Relaxed structures from a DFT study of Na on Nb's site in Nb2O5 (C2/c)

They can include metastable forms and reference structures, such as a clean host or a free molecule. Learned potentials proposed many of the starting structures, and made any amorphous part.

A periodic cell (NaNb47O120, charge +1, atomic moments summing to 0.9 μB), relaxed in r2SCAN with forces of up to 0.30 eV/Å left:
168
Lattice="-12.7944 0 -0.0595 -3.5454 7.3394 -10.813 -3.5454 -7.3394 -10.813" pbc="T T T"
O -7.47 0.249 -20.79
O -10.201 -0.373 -19.669
O -12.742 0.289 -19.18
O -15.596 -0.293 -18.7
O -11.744 -2.086 -18.294
O -18.099 0.343 -18.104
O -8.137 -0.446 -17.677
Nb -9.915 -1.193 -17.628
Nb -6.337 -1.159 -17.578
Nb -16.332 1.268 -17.567
Nb -12.753 1.286 -17.645
O -14.518 1.99 -17.543
O -10.952 0.359 -16.968
O -17.348 -2.106 -16.935
O -17.355 2.832 -16.918
O -13.485 -0.295 -16.532
O -7.087 -2.719 -16.41
O -7.065 2.143 -16.418
O -9.929 -2.166 -16.087
O -9.928 2.719 -16.07
O -16.298 0.279 -16.002
O -12.45 -2.792 -15.583
O -12.449 2.07 -15.579
O -6.054 -0.389 -15.489
Nb -13.477 -1.229 -14.986
Nb -10.624 1.145 -14.982
O -8.871 -4.424 -14.888
Nb -10.657 -3.711 -14.902
Nb -7.074 -3.706 -14.89
O -15.244 -2.017 -14.883
Nb -17.023 -1.269 -14.914
O -8.848 0.426 -14.929
Nb -7.059 1.168 -14.887
O -15.286 2.916 -14.911
Nb -13.487 3.602 -14.923
Nb -17.063 3.651 -14.91
O -11.667 -0.367 -14.286
O -11.665 4.497 -14.267
O -5.262 -2.834 -14.187
O -5.268 2.109 -14.185
O -14.191 0.292 -13.794
O -14.167 5.143 -13.754
O -7.79 -2.167 -13.718
O -7.817 2.679 -13.709
O -14.238 -4.656 -13.635
O -17.062 -5.195 -13.395
O -10.641 -2.689 -13.387
O -10.604 2.094 -13.384
O -16.966 4.714 -13.384
O -17.036 -0.317 -13.347
O -13.16 -2.027 -12.946
O -13.157 2.778 -12.888
O -6.787 -4.548 -12.814
O -6.748 0.353 -12.826
O -6.872 5.216 -12.833
Nb -11.298 3.566 -12.26
Nb -11.374 -6.103 -12.185
Nb -7.84 -6.096 -12.239
O -9.618 -5.326 -12.203
Nb -4.959 -3.65 -12.179
Nb -14.064 -3.479 -12.238
Nb -7.736 -1.199 -12.182
Nb -11.279 -1.127 -12.221
O -9.517 -0.424 -12.159
Nb -14.179 1.231 -12.23
Nb -4.942 1.238 -12.156
O -15.962 1.976 -12.215
O -9.575 4.416 -12.206
Nb -5.24 6.007 -12.218
O -15.933 -3.039 -12.11
Nb -7.856 3.562 -12.119
Nb -13.955 6.023 -12.145
O -12.376 0.365 -11.575
O -12.301 5.185 -11.627
O -12.576 -4.635 -11.467
O -5.965 -2.098 -11.503
O -5.995 2.783 -11.515
O -16.085 -6.658 -11.138
O -14.88 -0.329 -11.075
O -14.98 4.597 -11.098
O -8.499 -2.723 -11.021
O -8.555 2.1 -10.998
O -8.505 7.07 -11.042
O -11.387 -2.189 -10.758
O -11.333 2.693 -10.664
O -11.319 -7.052 -10.646
O -4.937 -4.664 -10.645
O -4.958 0.283 -10.601
O -5.025 5.143 -10.645
O -13.766 6.801 -10.253
O -13.937 -2.894 -10.177
O -13.88 2.092 -10.181
O -7.521 -5.249 -10.121
O -7.48 -0.378 -10.108
O -7.506 4.493 -10.145
Nb -5.883 -6.061 -9.507
O -10.29 -4.416 -9.511
Nb -12.112 -3.72 -9.46
O -3.902 -1.988 -9.46
Nb -14.92 -1.277 -9.505
O -10.321 0.412 -9.49
Nb -12.117 1.189 -9.496
O -3.901 2.904 -9.463
Nb -14.925 3.647 -9.527
Nb -5.713 3.58 -9.457
O -10.303 5.346 -9.548
Nb -8.568 6.044 -9.511
Na -14.702 -6.13 -9.37
Nb -8.571 -3.618 -9.436
Nb -5.682 -1.253 -9.44
Nb -8.554 1.108 -9.426
Nb -12.152 6.12 -9.448
O -13.12 -0.361 -8.872
O -6.69 -2.808 -8.803
O -6.72 2.057 -8.807
O -13.082 4.489 -8.845
O -12.909 -5.19 -8.668
O -2.955 -4.518 -8.358
O -9.243 -2.116 -8.32
O -2.84 0.29 -8.337
O -9.241 2.692 -8.312
O -2.783 5.198 -8.326
O -12.029 -2.636 -7.988
O -5.685 -5.191 -7.937
O -5.68 -0.288 -7.896
O -12.075 2.137 -7.948
O -5.677 4.585 -7.937
O -8.19 -4.504 -7.463
O -14.578 -2.081 -7.499
O -14.604 2.812 -7.489
O -8.212 0.363 -7.423
Nb -2.806 -3.687 -6.828
Nb -6.376 -3.576 -6.765
Nb -12.815 -1.183 -6.809
O -11.021 -0.413 -6.767
Nb -2.833 1.278 -6.796
O -4.621 2.004 -6.775
Nb -12.793 3.707 -6.806
Nb -9.22 3.717 -6.797
O -11.006 4.431 -6.798
O -4.61 -2.898 -6.726
Nb -9.269 -1.156 -6.732
Nb -6.397 1.264 -6.749
O -13.848 0.364 -6.169
O -7.425 -2.064 -6.108
O -7.431 2.809 -6.118
O -3.581 -0.296 -5.684
O -9.947 -2.729 -5.641
O -9.959 2.198 -5.582
O -12.794 -2.155 -5.272
O -12.799 2.704 -5.277
O -6.405 0.297 -5.208
O -8.936 -0.349 -4.738
O -2.538 2.075 -4.74
O -2.518 -2.785 -4.646
Nb -3.575 -1.259 -4.15
O -5.359 -1.995 -4.087
Nb -7.132 -1.276 -4.072
O -11.751 0.446 -4.075
Nb -13.537 1.166 -4.13
Nb -9.972 1.198 -4.058
O -1.788 -0.364 -3.42
O -8.161 2.117 -3.402
O -4.303 0.279 -2.963
O -7.144 -0.283 -2.523
O -9.652 0.344 -2.046
O -12.473 -0.308 -1.285
O -2.475 0.349 -0.764

A periodic cell (NaNb47O120, charge +3, atomic moments summing to 0.9 μB), relaxed in r2SCAN with forces of up to 0.14 eV/Å left:
168
Lattice="-12.7944 0 -0.0595 -3.5454 7.3394 -10.813 -3.5454 -7.3394 -10.813" pbc="T T T"
O -7.571 0.281 -20.419
O -10.241 -0.332 -19.576
O -12.782 0.296 -19.163
O -15.64 -0.273 -18.761
O -11.774 -2.075 -18.288
O -18.14 0.372 -18.15
Nb -16.373 1.312 -17.737
Nb -9.933 -1.178 -17.581
Nb -6.368 -1.146 -17.616
O -8.162 -0.437 -17.584
Nb -12.774 1.283 -17.632
O -14.539 2.017 -17.62
O -17.36 -2.085 -16.973
O -10.958 0.362 -16.949
O -17.413 2.817 -16.934
O -7.111 -2.737 -16.458
O -13.492 -0.262 -16.537
O -7.102 2.178 -16.297
O -9.946 -2.17 -16.051
O -16.282 0.381 -16.061
O -9.892 2.717 -16.115
O -12.469 -2.782 -15.588
O -12.435 2.111 -15.602
O -6.069 -0.392 -15.52
Nb -7.148 -3.739 -14.961
Nb -13.491 -1.201 -14.981
Nb -16.97 -1.083 -15.041
O -8.911 -4.452 -14.929
Nb -10.696 -3.692 -14.895
O -15.249 -1.986 -14.949
O -8.88 0.424 -14.869
Nb -10.655 1.203 -14.936
O -15.232 2.871 -14.872
Nb -16.992 3.538 -14.907
Nb -13.45 3.673 -14.897
Nb -7.101 1.121 -14.812
O -5.246 -2.793 -14.284
O -11.681 -0.347 -14.263
O -5.254 2.054 -14.169
O -11.637 4.527 -14.248
O -7.796 -2.185 -13.756
O -14.199 0.303 -13.793
O -7.782 2.7 -13.68
O -14.148 5.147 -13.74
O -14.237 -4.657 -13.638
O -10.652 -2.691 -13.366
O -17.045 -0.315 -13.38
O -10.626 2.171 -13.391
O -17.036 4.601 -13.404
O -17.063 -5.217 -13.344
O -13.177 -2.023 -12.966
O -13.134 2.789 -12.873
O -6.757 -4.509 -12.832
O -6.756 0.337 -12.8
O -6.776 5.28 -12.827
Nb -5.007 -3.473 -12.513
Nb -14.095 -3.463 -12.258
Nb -11.418 -6.098 -12.175
O -9.636 -5.27 -12.187
O -15.986 -3.001 -12.244
Nb -7.792 -1.215 -12.219
Nb -11.3 -1.117 -12.234
O -9.547 -0.4 -12.167
Nb -14.152 1.281 -12.244
O -15.967 1.963 -12.207
Nb -11.31 3.712 -12.204
Nb -7.758 3.711 -12.168
O -9.538 4.44 -12.185
Nb -14.193 6.149 -12.162
Nb -4.922 6.109 -12.204
Nb -7.884 -5.994 -12.113
Nb -4.933 1.235 -12.136
O -5.987 -2.085 -11.559
O -12.396 0.363 -11.574
O -12.333 5.205 -11.603
O -12.583 -4.593 -11.479
O -5.987 2.752 -11.491
O -14.895 -0.344 -11.1
O -14.928 4.547 -11.098
O -8.517 -2.681 -11.009
O -8.527 2.161 -11.008
O -8.456 7.129 -10.995
O -11.446 -2.182 -10.757
O -4.981 5.133 -10.668
O -11.325 -7.011 -10.629
O -4.855 0.193 -10.606
O -11.326 2.71 -10.645
O -4.804 -4.303 -10.437
O -13.781 6.833 -10.289
O -7.417 -5.161 -10.21
O -14.004 -2.899 -10.198
O -13.892 2.049 -10.176
O -7.477 -0.371 -10.111
O -7.492 4.534 -10.129
O -3.715 -3.725 -9.832
Nb -5.638 -6.381 -9.654
O -10.317 5.364 -9.587
Na -14.905 -6.115 -9.488
O -10.274 -4.412 -9.488
Nb -12.072 -3.711 -9.499
Nb -8.488 -3.696 -9.488
O -3.924 -2.267 -9.544
Nb -14.8 -1.201 -9.519
Nb -5.8 -1.192 -9.491
O -10.307 0.415 -9.486
Nb -12.061 1.246 -9.526
Nb -8.558 1.228 -9.458
O -3.917 2.877 -9.459
Nb -14.937 3.619 -9.532
Nb -5.7 3.624 -9.455
Nb -8.588 6.047 -9.48
Nb -12.203 6.095 -9.508
O -13.139 -0.387 -8.884
O -6.645 -2.836 -8.806
O -6.716 2.068 -8.806
O -13.1 4.475 -8.841
O -13.067 -5.13 -8.736
O -9.174 -2.183 -8.277
O -2.961 0.137 -8.311
O -9.257 2.72 -8.319
O -2.8 5.164 -8.327
O -12.052 -2.639 -8.016
O -5.103 -5.098 -7.946
O -3.759 -4.943 -7.923
O -5.692 -0.31 -7.921
O -12.077 2.123 -7.944
O -5.681 4.611 -7.928
O -8.013 -4.598 -7.516
O -14.628 -2.212 -7.496
O -14.613 2.737 -7.491
O -8.204 0.363 -7.422
Nb -6.444 -3.527 -6.756
Nb -12.798 -1.218 -6.784
Nb -9.267 -1.145 -6.771
O -11.041 -0.433 -6.775
Nb -2.85 1.216 -6.794
Nb -6.429 1.285 -6.757
O -4.615 1.958 -6.777
Nb -12.83 3.707 -6.813
Nb -9.252 3.737 -6.78
O -11.036 4.426 -6.817
O -4.618 -2.816 -6.742
Nb -2.878 -3.487 -6.434
O -13.86 0.307 -6.178
O -7.416 -2.055 -6.076
O -7.44 2.817 -6.127
O -9.939 -2.71 -5.638
O -3.571 -0.288 -5.583
O -9.961 2.201 -5.594
O -12.813 -2.212 -5.265
O -12.829 2.705 -5.278
O -6.406 0.296 -5.221
O -2.585 -2.792 -4.666
O -8.929 -0.347 -4.734
O -2.541 2.067 -4.744
O -11.748 0.455 -4.117
Nb -13.519 1.182 -4.11
Nb -9.964 1.197 -4.071
O -5.347 -1.97 -4.036
Nb -7.121 -1.222 -4.042
Nb -3.618 -1.123 -3.962
O -1.745 -0.368 -3.397
O -8.17 2.123 -3.415
O -4.3 0.36 -2.886
O -7.098 -0.252 -2.493
O -9.626 0.359 -2.05
O -12.421 -0.448 -1.446
O -2.399 0.429 -0.745

A periodic cell (NaNb19O50, charge +4), relaxed in r2SCAN with forces of up to 0.26 eV/Å left:
70
Lattice="6.3972 -7.3394 0.0298 -7.8231 -2.4465 5.3619 -4.9713 -7.3394 -5.4214" pbc="T T T"
Nb -1.072 -13.558 -4.508
Na -3.505 -6.268 -4.181
Nb -3.543 -10.751 -4.046
O -1.708 -14.991 -3.402
O -1.653 -10.267 -3.413
O -4.272 -9.358 -2.985
O 0.88 -13.013 -2.789
O 1.803 -12.074 -2.828
O -0.419 -12.601 -2.602
O -7.088 -10.076 -2.599
O -0.726 -7.695 -2.485
O -3.067 -11.909 -2.152
O 3.136 -9.515 -2.102
O -3.302 -6.998 -1.909
Nb -4.21 -13.297 -1.508
O -6.019 -12.69 -1.482
Nb -7.835 -8.618 -1.469
O -6.081 -7.771 -1.382
Nb -1.571 -6.188 -1.392
Nb 1.943 -5.983 -1.44
O 0.251 -5.314 -1.357
Nb -1.427 -10.875 -1.333
O 0.406 -10.247 -1.34
Nb -4.333 -8.474 -1.281
Nb 2.189 -10.807 -1.052
O -8.801 -12.009 -0.816
O 3.973 -7.065 -0.755
O -2.557 -14.392 -0.709
O -2.437 -9.435 -0.713
O -2.479 -4.548 -0.678
O -4.913 -10.171 -0.298
O 1.374 -2.823 -0.332
O 1.463 -7.579 -0.192
O -4.978 -5.195 -0.242
O -1.486 -12.065 0.054
O -7.783 -9.512 0.121
O -1.442 -2.238 0.108
O -7.631 -14.599 0.187
O -1.435 -7.074 0.215
O -4.763 -13.913 0.444
O -10.213 -10.425 0.514
O 2.371 -5.241 0.597
O -4.01 -12.762 0.704
O -3.958 -7.766 0.683
O -3.965 -2.799 0.7
O -6.742 -11.854 1.2
Nb -8.407 -6.411 1.24
Nb -8.547 -11.029 1.279
O -0.383 -9.382 1.273
Nb -1.989 -3.802 1.316
Nb -5.114 -10.915 1.372
Nb -2.19 -8.603 1.351
Nb 1.312 -8.57 1.356
O -6.637 -7 1.368
Nb -4.901 -6.071 1.358
O -0.228 -4.457 1.434
O -3.19 -10.213 1.969
O -9.43 -7.721 2.039
O -3.076 -5.32 1.98
O -5.849 -9.495 2.383
O 0.639 -7.12 2.521
O -5.637 -4.63 2.453
O -8.44 -5.197 2.724
O -2.104 -7.705 2.922
O -4.677 -2.077 3.31
O -4.636 -7.044 3.384
Nb -2.703 -11.161 3.863
Nb -5.65 -3.63 4.045
O -1.048 -10.226 4.131
Nb -2.792 -6.153 4.066

A periodic cell (NaNb19O50, charge +4), relaxed in r2SCAN with forces of up to 0.47 eV/Å left:
70
Lattice="6.3972 -7.3394 0.0298 -7.8231 -2.4465 5.3619 -4.9713 -7.3394 -5.4214" pbc="T T T"
Nb -0.935 -13.499 -4.192
Nb -3.53 -10.877 -4.094
Na -4.093 -7.26 -3.921
O -1.648 -10.14 -3.45
O -1.792 -15.01 -3.294
O 1.946 -12.413 -2.853
O -4.135 -9.392 -2.925
O -0.653 -12.567 -2.625
O -0.764 -7.508 -2.556
O -7.025 -10.041 -2.473
O -3.135 -11.826 -2.071
O 3.169 -9.498 -2.045
O -3.204 -6.929 -1.803
Nb -1.256 -10.799 -1.602
O 0.534 -10.246 -1.511
O -5.96 -7.74 -1.471
O 0.264 -5.327 -1.452
Nb -7.757 -8.437 -1.381
Nb 2.035 -6.033 -1.436
Nb -4.105 -13.214 -1.295
O -5.958 -12.772 -1.267
Nb -4.226 -8.551 -1.236
Nb -1.474 -6.194 -1.187
Nb 2.292 -10.819 -0.932
O 3.827 -6.956 -0.87
O -8.766 -11.999 -0.782
O -2.284 -9.397 -0.759
O -2.339 -4.432 -0.645
O -2.488 -14.315 -0.522
O 1.369 -2.702 -0.267
O -4.874 -10.1 -0.21
O -4.861 -5.197 -0.216
O 1.425 -7.532 -0.121
O -1.176 -11.719 0.141
O -7.629 -9.454 0.138
O -7.592 -14.659 0.156
O -1.506 -1.938 0.335
O -10.146 -10.271 0.449
O -1.265 -7.019 0.379
O -5.149 -14.973 0.451
O -3.82 -12.539 0.654
O -3.869 -7.752 0.715
O 2.455 -5.211 0.655
O -0.998 -0.63 0.708
O -3.937 -2.755 0.769
Nb -8.278 -5.72 1.14
O -6.737 -11.856 1.23
Nb -8.521 -10.871 1.208
O -6.722 -6.893 1.247
O -0.31 -9.382 1.332
Nb -5.062 -11.06 1.392
Nb -2.104 -8.652 1.367
Nb -4.946 -6.177 1.36
O -0.278 -4.401 1.433
Nb 1.331 -8.423 1.478
Nb -2.068 -3.776 1.495
O -5.212 -14.304 1.554
O -3.132 -10.179 2.023
O -3.041 -5.305 2.053
O -5.769 -9.521 2.404
O -5.585 -4.639 2.422
O 0.67 -7.085 2.711
O -2.078 -7.69 2.906
O -8.521 -5.153 2.874
O -4.637 -7.004 3.366
O -4.561 -2.067 3.382
O -0.957 -10.184 3.918
Nb -2.756 -10.783 3.953
Nb -5.567 -3.603 3.982
Nb -2.772 -6.181 4.095

A periodic cell (NaNb19O50, charge +4), relaxed in r2SCAN with forces of up to 0.56 eV/Å left:
70
Lattice="6.3972 -7.3394 0.0298 -7.8231 -2.4465 5.3619 -4.9713 -7.3394 -5.4214" pbc="T T T"
Nb -0.616 -13.342 -4.122
Nb -3.526 -11.06 -4.074
O -5.789 -7.231 -3.926
O -1.727 -10.123 -3.408
O -2.006 -14.799 -3.252
O -4.236 -9.44 -2.97
O -3.061 -6.015 -2.778
O -3.937 -4.874 -2.812
O -7.401 -9.902 -2.562
O -0.866 -7.441 -2.521
O -0.667 -12.472 -2.413
O -3.204 -11.84 -2.033
O 3.117 -9.469 -2.041
O -9.957 -9.009 -1.882
Nb -1.3 -10.86 -1.571
O -3.31 -6.824 -1.571
O -5.888 -12.902 -1.471
O 0.464 -10.172 -1.442
Nb 2.167 -6.049 -1.372
O -4.522 -15.377 -1.338
Nb -4.08 -13.369 -1.257
Nb -4.266 -8.746 -1.302
Nb -7.691 -8.439 -1.278
O 0.4 -5.305 -1.305
Nb 2.193 -10.992 -1.204
O -5.97 -7.758 -1.235
Nb -1.332 -6.093 -1.114
O -8.769 -11.901 -0.79
O -2.411 -9.356 -0.759
O 3.892 -6.992 -0.664
O -2.393 -4.501 -0.596
O -2.343 -14.262 -0.498
O -4.967 -10.213 -0.264
O 1.363 -7.649 -0.301
O 1.35 -2.788 -0.263
O -4.986 -5.154 -0.201
O -7.529 -14.426 0.168
O -7.691 -9.459 0.227
O -1.46 -2.199 0.189
O -1.315 -11.617 0.252
O -1.277 -7.032 0.399
O -10.251 -10.262 0.5
Na -11.876 -8.719 0.514
O -3.966 -12.734 0.642
O 2.469 -5.154 0.593
O -3.963 -2.808 0.622
O -3.92 -7.711 0.694
Nb 1.326 -8.631 1.214
Nb -8.319 -5.726 1.152
O -6.812 -11.81 1.278
Nb -8.648 -10.863 1.269
Nb -5.119 -11.093 1.414
O -0.381 -9.328 1.365
Nb -2.235 -8.673 1.38
O -6.736 -6.801 1.379
Nb -4.929 -6.147 1.358
Nb -2.103 -3.685 1.379
O -0.342 -4.415 1.473
O -3.179 -10.233 1.996
O -3.081 -5.257 1.999
O 1.608 -6.875 2.272
O -5.706 -9.497 2.42
O -5.559 -4.524 2.455
O -2.188 -7.708 2.912
O -8.634 -5.262 2.893
O -4.607 -6.956 3.37
Nb -2.883 -10.984 4.048
Nb -2.806 -6.086 4.019
O -1.102 -10.273 4.073
Nb -5.749 -3.741 4.117

A periodic cell (NaNb47O120, charge +1, atomic moments summing to 0.9 μB), relaxed in r2SCAN with forces of up to 0.28 eV/Å left:
168
Lattice="-12.7944 0 -0.0595 -3.5454 7.3394 -10.813 -3.5454 -7.3394 -10.813" pbc="T T T"
O -7.604 0.295 -20.267
O -10.297 -0.445 -19.596
O -12.787 0.293 -19.182
O -15.643 -0.276 -18.784
O -11.785 -2.099 -18.287
O -18.147 0.367 -18.157
Nb -16.394 1.337 -17.77
Nb -12.792 1.286 -17.651
Nb -9.959 -1.183 -17.599
Nb -6.377 -1.154 -17.619
O -8.182 -0.471 -17.577
O -14.57 1.999 -17.621
O -17.354 -2.071 -16.964
O -10.98 0.364 -16.971
O -17.387 2.854 -16.983
O -13.506 -0.275 -16.534
O -7.077 2.153 -16.528
O -7.081 -2.721 -16.418
O -9.959 -2.175 -16.059
O -16.288 0.385 -16.081
O -9.934 2.756 -16.059
O -12.474 -2.796 -15.582
O -12.445 2.077 -15.595
O -6.075 -0.365 -15.53
Nb -16.962 -1.061 -15.055
Nb -13.485 -1.222 -14.99
O -8.887 -4.434 -14.907
Nb -10.682 -3.692 -14.907
Nb -7.124 -3.715 -14.91
O -15.255 -1.984 -14.929
O -8.854 0.477 -14.941
Nb -10.658 1.2 -14.939
Nb -7.083 1.207 -14.941
O -15.221 2.881 -14.889
Nb -16.954 3.623 -14.915
Nb -13.435 3.667 -14.925
O -11.663 -0.366 -14.273
O -5.258 2.118 -14.267
O -11.617 4.501 -14.287
O -5.2 -2.79 -14.212
O -14.179 0.3 -13.801
O -7.764 2.746 -13.775
O -14.137 5.146 -13.767
O -14.228 -4.644 -13.67
O -7.748 -2.173 -13.719
O -10.653 -2.697 -13.378
O -17.034 -0.278 -13.399
O -10.614 2.13 -13.375
O -17.024 4.651 -13.405
O -17.016 -5.212 -13.326
O -13.163 -2.021 -12.961
O -6.75 0.378 -12.883
O -13.119 2.788 -12.881
O -6.724 -4.505 -12.8
O -6.761 5.305 -12.844
Nb -4.949 -3.483 -12.451
Nb -14.04 -3.495 -12.267
Nb -14.162 1.283 -12.256
O -15.955 1.991 -12.251
Nb -11.382 -6.15 -12.224
O -9.613 -5.29 -12.207
Nb -7.745 -1.154 -12.199
Nb -11.288 -1.105 -12.241
O -9.521 -0.401 -12.206
Nb -4.949 1.275 -12.191
Nb -11.308 3.685 -12.204
Nb -7.753 3.717 -12.221
O -9.53 4.436 -12.226
Nb -14.182 6.133 -12.184
Nb -4.935 6.186 -12.16
Nb -7.847 -5.976 -12.078
O -15.941 -3.031 -12.134
O -12.371 0.367 -11.581
O -5.98 2.819 -11.552
O -12.316 5.195 -11.639
O -12.564 -4.623 -11.503
O -5.939 -2.095 -11.517
O -8.507 -2.676 -11.052
O -14.882 -0.295 -11.108
O -8.501 2.174 -11.054
O -14.911 4.541 -11.104
O -8.479 7.112 -11.022
O -11.408 -2.18 -10.769
O -11.296 -7.046 -10.67
O -4.96 0.314 -10.651
O -4.962 5.162 -10.659
O -11.326 2.715 -10.646
O -4.705 -4.539 -10.429
O -13.735 6.787 -10.329
O -7.449 -5.159 -10.2
O -13.935 -2.851 -10.204
O -7.462 -0.343 -10.168
O -13.873 2.062 -10.178
O -7.486 4.531 -10.162
O -3.415 -4.237 -9.849
O -10.307 5.331 -9.582
Na -14.839 -6.291 -9.526
Nb -5.676 -6.345 -9.478
O -10.29 -4.399 -9.546
Nb -12.083 -3.687 -9.508
Nb -8.515 -3.658 -9.511
O -3.882 -1.874 -9.465
Nb -14.873 -1.211 -9.54
Nb -5.684 -1.22 -9.461
O -10.29 0.442 -9.524
Nb -12.065 1.218 -9.501
Nb -8.515 1.197 -9.517
O -3.907 2.896 -9.484
Nb -14.92 3.609 -9.535
Nb -5.696 3.636 -9.478
Nb -8.572 6.038 -9.505
Nb -12.159 6.071 -9.511
O -13.054 -5.154 -8.779
O -6.694 -2.774 -8.838
O -13.095 -0.363 -8.85
O -6.711 2.09 -8.831
O -13.086 4.478 -8.842
O -3.302 -4.592 -8.605
O -9.235 -2.116 -8.374
O -2.808 0.312 -8.314
O -9.245 2.711 -8.345
O -2.795 5.166 -8.327
O -12.041 -2.649 -8.005
O -5.75 -5.216 -7.914
O -5.665 -0.246 -7.928
O -12.062 2.137 -7.937
O -5.681 4.59 -7.931
O -8.245 -4.482 -7.479
O -14.613 -2.127 -7.523
O -8.187 0.374 -7.461
O -14.59 2.808 -7.468
Nb -6.379 -3.735 -6.862
O -4.588 -2.894 -6.838
Nb -9.147 -1.191 -6.807
Nb -12.724 -1.143 -6.819
Nb -6.388 1.296 -6.779
Nb -2.809 1.268 -6.764
O -4.595 2.001 -6.754
Nb -12.808 3.724 -6.805
Nb -9.243 3.699 -6.81
O -11.022 4.438 -6.817
O -10.971 -0.444 -6.748
Nb -2.818 -3.414 -6.456
O -13.808 0.358 -6.152
O -7.409 -2.08 -6.144
O -7.436 2.816 -6.133
O -9.935 -2.733 -5.667
O -3.533 -0.266 -5.598
O -9.96 2.182 -5.613
O -12.805 -2.181 -5.302
O -6.384 0.292 -5.253
O -12.788 2.733 -5.255
O -2.565 -2.747 -4.709
O -8.905 -0.351 -4.746
O -2.505 2.101 -4.695
O -5.294 -1.97 -4.064
Nb -7.09 -1.288 -4.132
O -11.72 0.443 -4.099
Nb -13.475 1.204 -4.105
Nb -9.929 1.172 -4.095
Nb -3.6 -1.053 -3.95
O -1.72 -0.337 -3.389
O -8.162 2.115 -3.433
O -4.286 0.405 -2.9
O -7.103 -0.276 -2.576
O -9.622 0.356 -2.067
O -12.402 -0.432 -1.408
O -2.419 0.422 -0.695

A periodic cell (NaNb19O50, charge +4), relaxed in HSE06 with forces of up to 0.17 eV/Å left:
70
Lattice="6.3972 -7.3394 0.0298 -7.8231 -2.4465 5.3619 -4.9713 -7.3394 -5.4214" pbc="T T T"
Nb -0.728 -13.81 -4.333
Nb -3.356 -10.998 -4.157
O -5.526 -7.029 -4.23
Na -3.534 -6.168 -4.072
O -1.648 -10.181 -3.383
O -1.74 -14.979 -3.271
O -4.115 -9.531 -2.85
O -0.083 -12.381 -2.669
O 1.155 -12.166 -2.697
O -7.068 -10.034 -2.652
O -0.805 -7.605 -2.6
O -3.008 -11.943 -2.17
O 3.155 -9.603 -2.041
O -3.245 -6.996 -1.854
Nb -4.059 -13.218 -1.369
O -5.973 -12.863 -1.393
Nb -7.789 -8.611 -1.392
Nb -4.249 -8.518 -1.393
O -6.057 -7.886 -1.397
Nb -1.541 -6.095 -1.42
Nb 2.09 -6.063 -1.377
O 0.35 -5.491 -1.373
Nb -1.391 -10.795 -1.33
O 0.407 -10.197 -1.249
Nb 2.176 -10.773 -0.94
O -8.763 -11.977 -0.843
O 3.988 -7.033 -0.766
O -2.453 -4.531 -0.652
O -2.616 -14.455 -0.638
O -2.427 -9.409 -0.636
O -4.903 -10.114 -0.162
O -4.926 -5.172 -0.171
O 1.478 -2.734 -0.239
O -1.456 -12.004 -0.044
O 1.517 -7.507 -0.008
O -7.662 -9.65 0.075
O -1.388 -2.196 0.061
O -1.429 -7 0.207
O -7.612 -14.066 0.444
O -10.203 -10.316 0.481
O 2.592 -5.153 0.548
O -3.992 -12.662 0.594
O -3.962 -7.707 0.703
O -3.955 -2.703 0.699
O -6.553 -13.535 1.02
Nb -8.69 -10.951 1.215
O -6.801 -6.882 1.219
O -6.726 -12.169 1.256
O -0.376 -9.239 1.335
Nb -2.125 -8.428 1.285
Nb -8.602 -6.217 1.265
Nb -5.071 -6.212 1.29
Nb -1.891 -3.636 1.254
Nb -4.811 -10.935 1.397
O -0.201 -4.356 1.392
Nb 1.319 -8.455 1.497
O -3.17 -10.158 1.979
O -2.998 -5.227 1.959
O -9.501 -7.552 2.122
O -5.771 -9.683 2.542
O -5.57 -4.683 2.467
O 0.686 -7.101 2.707
O -8.489 -5.07 2.691
O -2.157 -7.709 2.934
O -4.642 -7.043 3.289
O -4.611 -2.135 3.343
Nb -2.8 -5.94 3.663
Nb -2.685 -11.013 3.905
O -0.988 -10.295 3.995
Nb -5.601 -3.674 3.965

A periodic cell (NaNb19O50, charge +4), relaxed in HSE06 with forces of up to 0.37 eV/Å left:
70
Lattice="6.3972 -7.3394 0.0298 -7.8231 -2.4465 5.3619 -4.9713 -7.3394 -5.4214" pbc="T T T"
Nb -0.733 -13.811 -4.302
Nb -3.355 -10.994 -4.157
O -5.525 -7.014 -4.213
Na -3.558 -6.146 -4.037
O -1.632 -10.19 -3.397
O -1.737 -14.996 -3.272
O -4.095 -9.53 -2.851
O -7.077 -10.037 -2.651
O -0.092 -12.435 -2.562
O -0.797 -7.603 -2.598
O 1.18 -12.271 -2.541
O -2.993 -11.954 -2.177
O 3.132 -9.622 -2.067
O -3.229 -7.003 -1.834
Nb -4.055 -13.229 -1.387
O -5.97 -12.854 -1.43
Nb -7.779 -8.618 -1.394
Nb -4.237 -8.528 -1.386
O -6.049 -7.9 -1.384
Nb -1.537 -6.092 -1.424
Nb 2.099 -6.065 -1.363
O 0.364 -5.492 -1.372
Nb -1.386 -10.813 -1.328
O 0.405 -10.197 -1.266
Nb 2.16 -10.81 -0.977
O -8.779 -11.963 -0.855
O 3.994 -7.029 -0.748
O -2.442 -4.532 -0.659
O -2.615 -14.457 -0.644
O -2.417 -9.407 -0.634
O -4.89 -10.118 -0.167
O 1.472 -2.738 -0.238
O -4.918 -5.174 -0.116
O -1.463 -11.991 -0.019
O 1.519 -7.508 -0.005
O -7.673 -9.649 0.081
O -1.393 -2.185 0.067
O -1.408 -6.986 0.215
O -7.582 -14.012 0.385
O -10.234 -10.291 0.482
O 2.609 -5.15 0.549
O -4.005 -12.667 0.581
O -3.958 -7.719 0.707
O -3.967 -2.719 0.673
O -6.56 -13.433 0.943
O -6.743 -12.111 1.178
Nb -8.728 -10.929 1.209
O -6.826 -6.895 1.211
Nb -1.897 -3.627 1.241
O -0.377 -9.251 1.329
Nb -2.112 -8.41 1.273
Nb -8.622 -6.218 1.262
Nb -5.092 -6.239 1.307
Nb -4.783 -10.916 1.409
O -0.204 -4.344 1.388
Nb 1.324 -8.484 1.484
O -3.005 -5.215 1.942
O -3.153 -10.147 1.987
O -9.515 -7.554 2.123
O -5.754 -9.68 2.543
O -5.595 -4.697 2.472
O 0.692 -7.12 2.701
O -8.503 -5.071 2.694
O -2.161 -7.695 2.93
O -4.641 -7.039 3.288
O -4.612 -2.145 3.331
Nb -2.802 -5.926 3.634
Nb -2.677 -11.007 3.907
O -0.992 -10.293 4
Nb -5.595 -3.678 3.957
